{"formula": "Fe4Ta2O9", "sg": "C2", "xc": "r2SCAN meta-GGA", "largest atomic moment [μB]": 3.43, "magnetisation [T]": 0.00, "lead of parallel spins over the best other order [meV per magnetic atom]": -8}
{"formula": "MnNbAsO2", "sg": "Ama2", "xc": "r2SCAN meta-GGA", "largest atomic moment [μB]": 3.75, "magnetisation [T]": 0.00, "lead of parallel spins over the best other order [meV per magnetic atom]": -488}
{"formula": "NaCr3O8", "sg": "C2/m", "xc": "r2SCAN+U", "largest atomic moment [μB]": 2.32, "magnetisation [T]": 0.00, "lead of parallel spins over the best other order [meV per magnetic atom]": -5}
{"formula": "Rb3NiF6", "sg": "C2/m", "xc": "r2SCAN+U", "remark": "the magnetic order is undecided", "largest atomic moment [μB]": 0.91, "magnetisation [T]": 0.00, "lead of parallel spins over the best other order [meV per magnetic atom]": 0.0}
{"formula": "CaFeO3", "sg": "Pnma", "xc": "r2SCAN meta-GGA", "remark": "the magnetic order is undecided", "largest atomic moment [μB]": 3.46, "magnetisation [T]": 0.00, "size of the spin polarisation at Fermi level [%]": 0.0, "lead of parallel spins over the best other order [meV per magnetic atom]": -2, "measured": "ordered moment 3.5 μB (for Fe, the larger of two Fe moments, in a spiral model, at 15 K, by neutron diffraction, on a powder)"}
{"formula": "perovskite CdVO3", "sg": "Pnma", "xc": "r2SCAN meta-GGA", "largest atomic moment [μB]": 0.84, "magnetisation [T]": 0.22, "size of the spin polarisation at Fermi level [%]": 100, "lead of parallel spins over the best other order [meV per magnetic atom]": 4}
{"formula": "K2ReF6", "sg": "Fm-3m", "xc": "GGA-PBE", "largest atomic moment [μB]": 1.44, "magnetisation [T]": 0.00, "lead of parallel spins over the best other order [meV per magnetic atom]": -1}
{"formula": "La2Mn2O7", "sg": "Cmc21", "xc": "r2SCAN meta-GGA", "remark": "the magnetic order is undecided", "largest atomic moment [μB]": 2.36, "magnetisation [T]": 0.00, "lead of parallel spins over the best other order [meV per magnetic atom]": -16}
{"formula": "La2MnFeO6", "sg": "P21/c", "xc": "r2SCAN meta-GGA", "largest atomic moment [μB]": 3.77, "magnetisation [T]": 0.00, "lead of parallel spins over the best other order [meV per magnetic atom]": -54}
{"formula": "MgCo6B6", "sg": "Cmmm", "xc": "r2SCAN meta-GGA", "largest atomic moment [μB]": 1.02, "magnetisation [T]": 0.00, "size of the spin polarisation at Fermi level [%]": 0.0, "lead of parallel spins over the best other order [meV per magnetic atom]": -36}
{"formula": "MnFeIr4", "sg": "P4/mmm", "xc": "GGA-PBE", "largest atomic moment [μB]": 2.73, "magnetisation [T]": 0.00, "size of the spin polarisation at Fermi level [%]": 0.0, "lead of parallel spins over the best other order [meV per magnetic atom]": -217}
{"formula": "Gd2Mg3Al", "sg": "R-3m", "xc": "r2SCAN meta-GGA", "largest atomic moment [μB]": 7.55, "magnetisation [T]": 0.00, "size of the spin polarisation at Fermi level [%]": 0.0, "lead of parallel spins over the best other order [meV per magnetic atom]": -16}
{"formula": "BaCr5Se8", "sg": "C2/m", "xc": "GGA-PBE", "largest atomic moment [μB]": 2.80, "magnetisation [T]": 0.00, "size of the spin polarisation at Fermi level [%]": 0.0, "lead of parallel spins over the best other order [meV per magnetic atom]": -14}
{"formula": "SrMn2SiP", "sg": "P4/mmm", "xc": "r2SCAN meta-GGA", "largest atomic moment [μB]": 3.58, "magnetisation [T]": 0.00, "size of the spin polarisation at Fermi level [%]": 0.0, "lead of parallel spins over the best other order [meV per magnetic atom]": -263}
{"formula": "KTi2H7", "sg": "Amm2", "xc": "r2SCAN meta-GGA", "largest atomic moment [μB]": 0.43, "magnetisation [T]": 0.00, "lead of parallel spins over the best other order [meV per magnetic atom]": -12.9}
{"formula": "Cs9Ni8O17", "sg": "P1", "xc": "r2SCAN+U", "remark": "the magnetic order is undecided", "largest atomic moment [μB]": 0.83, "magnetisation [T]": 0.11, "lead of parallel spins over the best other order [meV per magnetic atom]": 0.0}
{"formula": "Fe2CoB", "sg": "Pnma", "xc": "r2SCAN meta-GGA", "largest atomic moment [μB]": 2.45, "magnetisation [T]": 1.87, "size of the spin polarisation at Fermi level [%]": 47, "lead of parallel spins over the best other order [meV per magnetic atom]": 146}
{"formula": "NaPrMn2O6", "sg": "Pmn21", "xc": "r2SCAN meta-GGA", "remark": "4f moments left out", "largest atomic moment [μB]": 2.39, "magnetisation [T]": 0.00, "lead of parallel spins over the best other order [meV per magnetic atom]": -55}
{"formula": "K2NiBrCl4", "sg": "P4/mmm", "xc": "r2SCAN+U+rVV10", "largest atomic moment [μB]": 1.30, "magnetisation [T]": 0.05}
{"formula": "LiVF3", "sg": "R-3", "xc": "r2SCAN+U", "largest atomic moment [μB]": 2.24, "magnetisation [T]": 0.00, "lead of parallel spins over the best other order [meV per magnetic atom]": -89}
{"formula": "CeLuNp2O6", "sg": "R3", "xc": "r2SCAN meta-GGA", "largest atomic moment [μB]": 3.29, "magnetisation [T]": 0.00, "lead of parallel spins over the best other order [meV per magnetic atom]": -9}
{"formula": "α-NaFeO2", "xc": "r2SCAN+U+rVV10", "largest atomic moment [μB]": 4.02, "magnetisation [T]": 0.00, "lead of parallel spins over the best other order [meV per magnetic atom]": -1, "measured": "saturation moment per atom 1.25 μB (in a saturating field, pulsed-field magnetization to 25 T); NaFeO2 (β, Pna21): ordered moment 4.2 μB (for Fe, 290 K)"}
{"formula": "AlCrO3", "sg": "R-3", "xc": "r2SCAN+U", "largest atomic moment [μB]": 2.41, "magnetisation [T]": 0.00, "lead of parallel spins over the best other order [meV per magnetic atom]": -75.8}
{"formula": "PbMnI4", "sg": "P2/m", "xc": "r2SCAN+rVV10", "largest atomic moment [μB]": 4.57, "magnetisation [T]": 0.00, "lead of parallel spins over the best other order [meV per magnetic atom]": -2}